DFT results

Crystal; Symmetry; Method; Result; measured
BaPb2HfO6; R3, rhombohedral; hybrid DFT (HSE06); V/N 14.9 Å³ per atom; -
Pt4Zn3Ge5; P-4m2, tetragonal; DFT (r2SCAN); E_form -0.35 eV/atom; -
LiNi2FeO4; I4/mmm, tetragonal; derived from harmonic phonons (r2SCAN+U, with PBEsol+U's Born charges); harmonic volumetric heat capacity at 298 K (r2SCAN+U) 3.63 MJ/(m³·K); -
Nb6AuAl; Pm-3; DFT (r2SCAN); "ρ 9.22 g/cm3; signed distance to the hull of all other phases (positive above) 20 meV/atom; cohesive energy of the solid 5.88 eV/atom; DOS at the Fermi level 1.35 per eV per atom"; -
CaAgVO4; Cmcm, orthorhombic; r2SCAN+rVV10; V/N 13.7 Å³ per atom; CaAgVO4 (Pnma): volume 13.83 Å³/atom (diffraction)
Ruddlesden-Popper strontium orthostannate; I4/mmm, tetragonal; DFT (r2SCAN); "electron effective mass for density of states calculations 0.37 m0; minimum directional electron effective mass 0.36 m0; heaviest principal electron mass 0.42 m0; vertical energy gap from the conduction band edge to the next band up 1.89 eV; valence-band DOS effective mass 3.29 m0; hole effective mass in the lightest direction 0.96 m0"; -
zinc germanium nitride; I-42d, tetragonal; DFT (r2SCAN); net magnetic moment μ 0.00 μB per atom; -
Cs2NaRhF6; Fm-3m, cubic; r2SCAN+rVV10; V/N 16.2 Å³ per atom; -